PET-OMAD-S (machine-learned potential) run on CsNbTe₄Tl₂ (space group I4̄2m) finished: volume = 37.8 Å³ per atom
DFT (PBEsol) run on half-Heusler GeIrTa, (110) surface, 10.5 Å slab finished: calculated band gap = 0.00 eV [measured: bulk GeIrTa (cubic half-Heusler (LiAlSi-type), F-43m): band gap 1.64 eV (ceramic, 300 K, UV-vis diffuse reflectance)]
HSE12 run on K2MnGeF6 (space group R-3), (10-10) surface, 3.5 Å film finished: largest spin moment on one atom = 4.120 μB
N12 run on MgN₄WZn₂ (space group I4̄2m), (100) surface, 4.7 Å slab (remark: doubtful: it includes the strain energy of another functional's geometry) finished: surface energy = 2.04 J/m²
HSE06 hybrid DFT run on Cu₃In₂ (space group P3̄m1), (0001) surface, 21.5 Å slab (remark: doubtful: it includes the strain energy of another functional's geometry) finished: surface energy = 1.11 J/m²
r²SCAN+SOC run on B₂V₃ (space group P4/mbm), substitutional Br impurity at the B site (Br_B), 1/12 substitution finished: density of states within about 0.4 eV of the Fermi level = 0.368 states/eV per atom
r²SCAN+D3(BJ) run on In₂Sb₂Se₃Te₃ (space group P1), substitutional Bi impurity at the Te site (Bi_Te) (site 3 of 3), 1/9 substitution finished: lattice constant a = 4.108 Å, lattice constant b = 7.187 Å, lattice constant c = 10.17 Å, mean distance from the doped site to its 3 nearest neighbours = 2.972 Å, change in volume per atom = 0.244 %
HSE06 hybrid DFT run on LaPdSn₂ (space group Cmcm), (100) surface, 4.5 Å slab (remark: doubtful: it includes the strain energy of another functional's geometry) finished: surface energy = 0.91 J/m²
PET-OMAD-S (machine-learned potential) run on AgGaMgPt (space group F4̄3m) (remark: without LO-TO splitting) finished: top optical phonon = 269 cm⁻¹
DFT (PBEsol) run on CaSO4 (space group P6422), Mg substituting for Ca, 1 in 6 finished: substitution energy = 2.30 eV
r2SCAN meta-GGA run on LaRh₂Zn₃ (space group P6/mmm), neutral Rh antisite on the Zn site (Rh_Zn), 36-site supercell finished: density of states within about 0.4 eV of the Fermi level = 0.526 states/eV per atom
DFT-LDA run on B₄CaNb (space group P6/mmm), (112̄0) surface, 7.7 Å slab (remark: doubtful: it includes the strain energy of another functional's geometry) finished: surface energy = 3.08 J/m²
r2SCAN meta-GGA run on AlAu₂Ba₆ (space group Fmmm), neutral Ba-site vacancy (V_Ba) (9-fold site), 27-site supercell finished: density of states within about 0.4 eV of the Fermi level = 0.858 states/eV per atom
HSE06 hybrid DFT run on Pt₃Zn₂ (space group P4/mmm), (110) surface, 7.9 Å slab finished: density of states within about 0.2 eV of the Fermi level = 0.312 states/eV per atom
SOGGA run on La3ScO6 (space group R-3), neutral Sc vacancy (site 2 of 2), 40-atom cell finished: net spin moment of the cell = 3 μB, largest spin moment on one atom = 0.121 μB
r2SCAN meta-GGA run on Ir₃Ni₄PtSi₈ (space group Pm) finished: lattice constant a = 5.354 Å, lattice constant b = 3.387 Å, lattice constant c = 11.68 Å
r²SCAN+rVV10 run on Fe2Ga2S5 (space group P63/mmc), sheet, 2 layers (remark: not the ground state) finished: net moment = 0.89 μB per atom
DFT (PBEsol) run on Ti2Te3 (space group R-3), As substituting for Te, 1 in 18 finished: substitution energy = 0.23 eV
MACE-MPA-0 (machine-learned potential) run on GaNbO₆Sr₂ (space group I4/m) (remark: without LO-TO splitting) finished: top optical phonon = 762 cm⁻¹
AM05 run on AlCuRh₁₄ (space group P4/mmm), neutral Al antisite on the Rh site (Al_Rh) (site 4 of 5), pure-element reservoirs, 32-atom supercell (remark: doubtful: it includes the strain energy of another functional's geometry) finished: defect formation energy = -2.03 eV
r²SCAN+rVV10 run on NbAlC (space group P4/nmm), (110) surface, 4.4 Å film finished: calculated band gap = 0.00 eV
HISS run on CaPd2Sb (space group Pnma) finished: density of states within about 0.4 eV of the Fermi level = 0.222 states/eV per atom
WC run on SbSiTi (space group P4/nmm), (100) surface, 10.8 Å slab finished: density of states within about 0.2 eV of the Fermi level = 0.648 states/eV per atom
HSEsol run on Ag6InAl (space group R-3) finished: density of states within about 0.2 eV of the Fermi level = 0.208 states/eV per atom
AM05 run on MnNi₃ (space group P6₃/mmc), substitutional Cd impurity at the Mn site (Cd_Mn), 1/6 substitution finished: density of states within about 0.4 eV of the Fermi level = 1.291 states/eV per atom, spin polarisation near the Fermi level = -9.18 %, net spin moment of the cell = 26.18 μB, largest spin moment on one atom = 3.252 μB
r2SCAN meta-GGA run on Au₂Zn₃ (space group P3̄m1), (101̄0) surface, 11.1 Å slab finished: surface energy = 1.18 J/m²
r2SCAN meta-GGA run on lithium sulphate (space group Cmcm), substitutional N impurity at the O site (N_O) (2-fold site), 1/24 substitution finished: substitution energy = 4.98 eV
HSE06 hybrid DFT run on hexagonal lanthanum(III) oxide, substitutional Ti impurity at the La site (Ti_La), 1/18 substitution finished: calculated widest gap near the Fermi level = 3.462 eV, net spin moment of the cell = 1 μB, largest spin moment on one atom = 0.826 μB [measured: undoped La2O3 (P-3m1): band gap 6.0 eV]
DFT (PBEsol) run on Ge₃Si₂Sn (space group Pmm2), neutral Ge-site vacancy (V_Ge) (site 6 of 6), 24-site supercell finished: calculated gap between filled and empty levels = 0.000 eV
SOGGA run on Co3PtNi2 (space group I41/amd), (001) surface, 21.0 Å film finished: work function = 4.73 eV
HSE06 hybrid DFT run on AuCu5Sn6 (space group P-31m), (11-20) surface, 7.2 Å film (remark: doubtful: it includes the strain energy of another functional's geometry) finished: surface energy = 0.83 J/m²
DFT-LDA run on Br₂Cl₄CsKMn (space group I4̄m2) (remark: doubtful: it includes the strain energy of another functional's geometry) finished: energy of formation = -1.55 eV per atom